Q: What does DFT (PBEsol) give for Cs2NiO2 in I4/mmm (-2.4% isotropic strain within the (001) plane)?
A: The calculated band gap is 1.0 eV.

Q: What does PW91 give for rock salt sodium bromide in Fm-3m (+4.5% equibiaxial strain in (001), other strain components zero) (remark: without LO-TO splitting)?
A: The highest zone-center phonon frequency is 131 cm-1.
Experiment gives NaBr (Fm-3m) a highest zone-centre phonon of 135 cm⁻¹ (film, far-infrared transmission).

Q: What does PBE+D3 give for In2GaAlO6 in P-6m2 (-1.5% isotropic strain within the (0001) plane)?
A: The mean electron effective mass is 0.24 m_e.

Q: What does r2SCAN meta-GGA give for CaBe2Ge2 in P4/nmm?
A: The lattice constant a is 4.009 Å, the lattice constant c is 9.861 Å, the density is 4.261 g/cm³ and the mean distance to the nearest neighbour is 2.486 Å.
When it is measured, a = 4.02, c = 9.92 Å (CaBe2Ge2 type, X-ray diffraction) and the density is 4.21 g/cm³ (CaBe2Ge2 type, X-ray diffraction).

Task: estimate the SevenNet-l3i5 (machine-learned potential) result for nickeline (NiAs) in P63/mmc (started as P63/mmc).
Answer: formation energy -0.3 eV/atom
As measured, NiAs (P63/mmc) has a formation enthalpy of -72 kJ/mol (hexagonal, 298 K).

Q: What does r2SCAN meta-GGA give for ordered ZnS0.5Se0.5 in R-3m?
A: The density of states within about 0.2 eV of the Fermi level is 0.122 states/eV per atom.

Task: estimate the EAM (force field) result for CoPdNi2 in C2/m (+2% axial strain in the [100] direction).
Answer: volume 12 Å³/atom

Task: estimate the DFT (PBEsol) result for InAlN2 in P3m1.
Answer: elastic constant C33 333.1 GPa and elastic constant C44 62.35 GPa